DFT results

Formula & Symmetry & lab value & Method & Remark & Result \\
\hline
MgZnO₂ & P3m1 & MgZnO2 (alloy, P63mc): band gap = 4.5 eV (film) & GW (G0W0@PBE) & - & theoretical lowest direct band-gap energy E_dir 3.445 eV \\
Ag₃Cu₃Al₂ & R3̄m & - & PBE+D3+SOC & doubtful: the k-mesh, or the interpolation on it, may be too coarse & mean density of states in a window of roughly ±0.2 eV centred on EF 0.283 states/eV per atom \\